Calculated properties

compound, space group, system, functional, result, lab value
ZnIrF7, "Imma, #74", transition: Néel, r2SCAN linear response, Weiss temperature from linear-response exchange parameters -7 K, -
Ca2NiN2, "I4/mmm, #139", -, r2SCAN linear response, Weiss temperature from linear-response exchange parameters -315 K, -
α-ferric oxide, "R-3c, #167", transition: Néel, r2SCAN linear response, Weiss temperature from linear-response exchange parameters -1241 K; magnon bandwidth from linear-response theory 151 meV; spin-wave velocity vsw from linear-response theory 46.7 km/s, Curie-Weiss temperature -2940 K (hematite)
Mn2Se2S, C2/m, transition: Curie, r2SCAN linear response, Weiss temperature from linear-response exchange parameters 609 K; magnon bandwidth from linear-response theory 126 meV; spin stiffness D from linear-response theory 340 meV Å², -
LiFeAs (lithium iron arsenide), "Pnma, #62", transition: Néel, r2SCAN linear response, Weiss temperature from linear-response exchange parameters -305 K, -
BaSrMn4P4, P4/mmm, -, r2SCAN linear response, Weiss temperature from linear-response exchange parameters -3233 K, -
layered lithium chromium oxide, -, -, r2SCAN linear response, Weiss temperature from linear-response exchange parameters -359 K, Curie-Weiss temperature -620 K (from the magnetic susceptibility)
CsFeO3, "P-1, #2", transition: Curie, r2SCAN linear response, Weiss temperature from linear-response exchange parameters -357 K, -
MgCr2S4, Fd-3m, transition: Curie, PBE linear response, Weiss temperature from linear-response exchange parameters 134 K, -
Ti2MnFeCo4, "R-3m, #166", transition: Curie, PBE linear response, Weiss temperature from linear-response exchange parameters 1001 K; magnon bandwidth from linear-response theory 873 meV; spin stiffness D from linear-response theory 546 meV Å², -
full-Heusler Co2HfSi, -, transition: Curie, PBE linear response, Weiss temperature from linear-response exchange parameters 747 K; magnon bandwidth from linear-response theory 1000 meV, -
Mn2NiAuSb2, "P-4m2, #115", transition: Curie, r2SCAN linear response, Weiss temperature from linear-response exchange parameters 648 K; magnon bandwidth from linear-response theory 92 meV, -